First-principles data

GeBi2S2Te2 (I-4m2) was studied in r2SCAN, where its formation energy equals -0.06 eV/atom. SnGe3C4 (R-3m) was studied in LDA (remark: doubtful: it includes the strain energy of another functional's geometry), where its formation energy equals 0.65 eV/atom. Within PET-OMat-S (machine-learned potential), Zr2HfCN2 (Immm) is found to have a formation energy of -1.57 eV/atom. Within r2SCAN+rVV10, GeBiSbS4 (R3m) (remark: doubtful: it includes the strain energy of another functional's geometry) is found to have a formation energy of -0.34 eV/atom. Sn2Ni3Au2 (C2/m) was studied in PBE, where its formation energy equals -0.01 eV/atom. Within LAK, NaBiO3 (R-3c) (remark: doubtful: it includes the strain energy of another functional's geometry) is found to have a formation energy of -1.27 eV/atom. Within SevenNet-l3i5 (machine-learned potential), Nb2Sr4O9 (P-3m1) is found to have a formation energy of -2.80 eV/atom. Nb3AsP2 (Cm) (Cm configuration, 50% heteroatomic pairs) was studied in r2SCAN (remark: doubtful: it includes the strain energy of another functional's geometry), where its formation energy equals -0.96 eV/atom. Hf4Se5Te3 (Cm) (Cm configuration, 50% heteroatomic pairs) was studied in optB88-vdW (remark: doubtful: it includes the strain energy of another functional's geometry), where its formation energy equals -1.25 eV/atom. Within PET-MAD-S 1.6 (machine-learned potential), Ba3Sn2Te7 (I4/mmm) is found to have a formation energy of -1.03 eV/atom. Within MACE-MPA-0 (machine-learned potential), AlB5N4Sb2 (P3m1) (remark: doubtful: it includes the strain energy of another functional's geometry) is found to have a formation energy of 0.28 eV/atom. Within MACE-MPA-0+D3(BJ) (machine-learned potential), In4TeSeS2 (P3m1) is found to have a formation energy of -0.47 eV/atom. InBiAu2O4 (P-3m1) was studied in r2SCAN, where its formation energy equals -0.93 eV/atom. Within PBEsol, Pb2SrBaO6 (P4/mmm) is found to have a formation energy of -1.72 eV/atom. Within RPBE, Na4GeCS6 (Cm) is found to have a formation energy of -0.66 eV/atom. PdPtFeCr (Pmm2) was studied in LDA (remark: doubtful: it includes the strain energy of another functional's geometry), where its formation energy equals -0.06 eV/atom. Within PET-OMat-S (machine-learned potential), In3Ga2AlP6 (P3m1) is found to have a formation energy of -0.33 eV/atom. IrNi3Si8 (Cmmm) was studied in PBE, where its formation energy equals -0.38 eV/atom. Measurements on TiZrO4 (Pbcn) find a formation enthalpy of -2024.1 kJ/mol (298 K). TiZrO4 (Pmc21) was studied in TPSS (remark: doubtful: it includes the strain energy of another functional's geometry), where its formation energy equals -3.16 eV/atom. CaGeF4 (P4/nmm) was studied in PBE+D3(BJ), where its formation energy equals -2.95 eV/atom. In the lab, ScP (Fm-3m) shows a formation enthalpy of -343 kJ/mol (298 K, Knudsen effusion at 1767-2209 K). rock-salt ScP (Fm-3m) was studied in PBE, where its formation energy equals -1.51 eV/atom. Within LAK, VInO2S2 (Cmmm) (remark: doubtful: it includes the strain energy of another functional's geometry) is found to have a formation energy of -1.40 eV/atom. Within MACE-MPA-0 (machine-learned potential), Ti2S3Se (P3m1) (remark: doubtful: it includes the strain energy of another functional's geometry) is found to have a formation energy of -1.09 eV/atom. In the lab, ZnLa (Pm-3m) shows a formation enthalpy of -60 kJ/mol (give or take 0.053, at 298 K, by solution calorimetry in tin). ZnLa (Pm-3m) was studied in revPBE (remark: doubtful: it includes the strain energy of another functional's geometry), where its formation energy equals -0.24 eV/atom. Al2CoPt (Fm-3m) was studied in PBEsol, where its formation energy equals -0.75 eV/atom. CoCu3 (I4/mmm) was studied in PBEsol, where its formation energy equals 0.18 eV/atom. Within PET-MAD-S 1.6 (machine-learned potential), Ga3AlIn4N7P (Pm) is found to have a formation energy of -0.42 eV/atom. Within r2SCAN, AgCu3I4 (P-43m) is found to have a formation energy of -0.34 eV/atom. Within PBE, Ti2BiKO6 (I-42m) is found to have a formation energy of -2.31 eV/atom. GaInSb2N4 (P3m1) was studied in r2SCAN+rVV10 (remark: doubtful: it includes the strain energy of another functional's geometry), where its formation energy equals 0.22 eV/atom. MnCrCdO4 (C2/c) was studied in PBEsol, where its formation energy equals -1.65 eV/atom. Ta3WSi2Ge2 (Pm) was studied in AM05 (remark: doubtful: it includes the strain energy of another functional's geometry), where its formation energy equals -0.21 eV/atom.